- tin platinum selenide (Sn2PtSe6) (C2/m), P(Se) (next to 1 Pt and 2 Sn), 1/18 substitution: MS1 (remark: doubtful: it includes the strain energy of another functional's geometry) substitution energy 1.73 eV
- Hf-Zr-Ni-Au compound Hf3ZrNi4Au2 (Amm2): PBEsol density of states within about 0.4 eV of the Fermi level 0.632 states/eV per atom, energy of mixing from Hf2Ni2Au and Zr2Ni2Au in the P4/mbm structure 0.817 meV/atom
- stibnite (antimony trisulfide), Pd(Sb) (3-fold site), 1/16 substitution: PBEsol (remark: doubtful: the moment doesn't fit the electron count, so bands are partly filled on this k-mesh) net spin moment of the cell 0.643 μB, largest spin moment on one atom 0.086 μB
- Ba-Pt-Cd compound BaPt2Cd4 (P42/mnm), Li(Cd), 1/16 substitution: HSE06 density of states within about 0.4 eV of the Fermi level 0.323 states/eV per atom
- MgSc2SnO6 (R3), Cu substituting for Mg, 1 in 4: HSE06 (remark: doubtful: it includes the strain energy of another functional's geometry) substitution energy 4.88 eV
- strontium silver gold oxide (Sr2AgAuO4) (C2/m), Ag(Sr)^×, 24-atom host supercell: MS0 theoretical widest gap near the Fermi level 1.506 eV, theoretical gap between filled and empty levels 0.000 eV
- Cs4Co2SeS3F2 (Cm): PBEsol (remark: doubtful) hole mass (harmonic mean over directions) 2.303 m_e
- Mg-In-Sn compound Mg2In9Sn (P4/mmm), V(In)^× (site 4 of 4), relative to the pure elements, supercell of 24 atoms: PBEsol defect formation energy 0.49 eV
- scandium silver selenide (ScAgSe2) (P-3m1), (10-10) slab, film 13.4 angstroms in thickness: PBEsol electron affinity 4.68 eV
- Cu-Sn compound Cu3Sn (P63/mmc): PET-OMat-S (machine-learned potential) volume 14.5 Å³/atom; vs observed: Cu3Sn (Cmcm): volume = 14.29 Å³/atom (293 K, diffraction)
- Pd-Zn compound Pd5Zn (P-62m), (10-10) slab, film 16.3 angstroms in thickness: MS-B86bl density of states within about 0.2 eV of the Fermi level 1.557 states/eV per atom
- Ba5SnS6 (C2/m), neutral Ba interstitial, 36-atom cell: AM05 theoretical gap between filled and empty levels 0.699 eV
- Pt-Pd-Ag-Al compound PtPdAgAl (P4mm), Ge(Al), 1/8 substitution: PET-OMat-S (machine-learned potential) substitution energy 1.52 eV
- RhPt4, (110) film, about 9 Å thick ({210} on the underlying cubic axes), with Co for the outermost Pt: PBEsol+SOC density of states within about 0.2 eV of the Fermi level 1.815 states/eV per atom, largest spin moment on one atom 2.072 μB, largest orbital moment on one atom, in size 0.141 μB
- Ba-Sr-La-In compound BaSr2LaIn4 (I4/mmm): PBEsol volume 32.5 Å³/atom
- iridium zinc germanide (IrZn2Ge) (P63/mmc), (0001) slab, film 4.1 angstroms in thickness: r2SCAN density of states within about 0.2 eV of the Fermi level 0.190 states/eV per atom